When NbW$_3$ (Pm-3m, #221) is calculated with DFT-LDA, the calculated band gap is 0.00 eV.

When CdSiMoO$_6$ (P312, #149) is calculated with BLYP (remark: without LO-TO splitting), the top optical phonon is 749 cm-1.

When CaCu5 (P6/mmm) is calculated with r²SCAN, the volume is 14.7 Å³/atom.

We ran PET-OMAD-S (machine-learned potential) on Ti5Nb (Pmm2) (-2% biaxial strain in the (001) plane) and found that its energy relative to the unstrained cell is 9.167 meV/atom and its mean in-plane stress, positive in tension is -4.564 GPa.

When AlGaInN$_3$ (Cm, #8) (+2.4% biaxial strain in the (010) plane, other dimensions held) is calculated with GGA-PBE, the mean electron mass is 0.13 m_e.

When In$_8$Te$_2$Se$_3$S$_3$ (P3m1, #156) (+1.6% uniaxial strain along [1-100], other dimensions held) is calculated with optB88-vdW (remark: doubtful: the gap is so narrow that the bands may be crossed or inverted), the calculated band gap is 0.04 eV.

We ran GGA-PBE on In2NP (P3m1) and found that its volume is 21.0 Å³/atom.

When a nanosheet of molybdenum trichloride (+3.6% biaxial strain in its plane) is calculated with HSE06@PBE, the net moment is 0.00 μB/atom.

When face-centered cubic magnesium is calculated with GGA-PBEsol, the bulk modulus is 37 GPa. Measurements on Mg (hcp, P63/mmc) find a bulk modulus of 35.6 GPa (298 K, annealed).

We ran GGA-PBE on tantalum arsenide (I4$_1$md, #109) (on the lattice of TaP) and found that its calculated band gap is 0.00 eV.

When MgGeN2 (P3m1) is calculated with RPBE (remark: without LO-TO splitting), the top optical phonon is 763 cm-1.

We ran HSE06@PBE on h-boron nitride (P6$_3$/mmc, #194) and found that its calculated band gap is 4.77 eV. When BN (P63/mmc) is measured, the band gap is 5.95 eV (hexagonal, single crystal, direct, estimated from experiment).

When Al2PAs (R3m) (-1% uniaxial strain along [1-100]) is calculated with HSE06@PBE, the calculated band gap is 1.94 eV.

We ran PET-OMAD-S (machine-learned potential) on NbSiC$_2$ (P3m1, #156) and found that its volume is 12.2 Å³/atom.

When Hf$_3$ZrSi$_4$ (Pmm2, #25) (on the lattice of ZrTi3Si4) is calculated with GGA-PBE, the density of states within about 0.2 eV of the Fermi level is 0.428 states/eV per atom.

We ran PW91 on ZnMgO$_2$ (P3m1, #156) (-0.5% biaxial strain in the (0001) plane) and found that its calculated band gap is 1.70 eV. Experimentally, ZnMgO2 (alloy, P63mc) has a band gap of 4.5 eV (film).

We ran GGA-PBEsol on a nanosheet of Ti$_2$HfSe$_6$ (on the lattice of HfZr2Se6) and found that its calculated smallest direct gap is 0.376 eV.

When HgCr$_7$O$_{12}$ (R-3, #148) is calculated with PBE+U, the largest spin moment on one atom is 2.980 μB.

When SnGeC$_2$ (Cm, #8) (+1% biaxial strain in the (001) plane) is calculated with r²SCAN, the volume is 14.1 Å³/atom.

We ran SCAN on cobalt disilicide (P-3m1, #164) and found that its calculated band gap is 0.00 eV.

We ran CHGNet 0.3.0 (machine-learned potential) on Pd$_2$Pt$_2$GeSi$_3$ (Pm, #6) (-2.4% uniaxial strain along [100]) and found that its volume is 15.7 Å³/atom.

When CaRu2ZrO6 (R32) is calculated with BLYP, the density of states within about 0.2 eV of the Fermi level is 0.527 states/eV per atom, the spin polarisation near the Fermi level is -53.75 % and the largest spin moment on one atom is 0.697 μB.

We ran GGA-PBE on manganese aluminum boride MAB phase (Cmmm, #65) and found that its volume is 9.1 Å³/atom. Measurements on it find a volume of 9.35 Å³/atom (diffraction).

We ran GW (G0W0 from PBE) on cubic perovskite barium titanate (+3% biaxial strain in the (110) plane) and found that its calculated smallest direct gap is 2.783 eV. In the lab, unstrained BaTiO3 (Pm-3m) shows a band gap of 3.41 eV (thermal gap from high-temperature equilibrium conductivity (above 600 C), conductivity minimum vs PO2).